DFT results

compound & symmetry & theory & volume [Å³ per atom] & experiment \\
\hline
In2Ga13SbO24 & P1 & r2SCANh & 11 & - \\
half-Heusler TiNiSn & F-43m & DFT (r2SCAN) & 17 & volume = 17.44 Å³/atom (diffraction) \\
PaTa8V7O40 & Cm & r2SCANh & 16 & - \\
K2SrTeI2 & Ibam & r2SCAN+rVV10 & 41 & - \\
Yb4ZrN4 & P2/m & DFT (r2SCAN) & 15 & - \\
LiCa7Mg16F48 & P2 & DFT (r2SCAN) & 13 & - \\
Ni5Ir2Al5Si3 & Pmm2 & DFT (r2SCAN) & 12 & - \\
Ba2TaP3 & Pnma & DFT (r2SCAN) & 30 & - \\
Bi(TeO3)I & P21/c & hybrid DFT (HSE06) & 23 & Bi(TeO3)I (P4/nmm): volume = 19.68 Å³/atom (293 K, diffraction) \\
NaBiTi2O6 & Pmc21 & DFT (r2SCAN) & 12 & - \\
TiSi10P12 & P3m1 & DFT (r2SCAN) & 21 & - \\
Ca2FeAlO6 & P21/c & DFT (r2SCAN) & 10 & - \\